[r²SCAN+D3(BJ)] demicheleite-(Cl) (BiSCl): lattice constant a = 7.808 angstrom, b lattice parameter = 3.989 angstrom, c = 9.920 angstrom [experimental value: a = 7.751, b = 3.995, c = 9.992 Å (diffraction, on the paper's own axes)]
[WC] D022 VAl3 (space group I4/mmm), Cr substituting for V, 20% Cr: DOS near EF (about ±0.4 eV) = 0.338 states/eV per atom, near-EF spin polarization = 19.78 %, net spin magnetization integrated over the cell = 0.684 μ_B, highest spin moment of any atom = 0.910 μ_B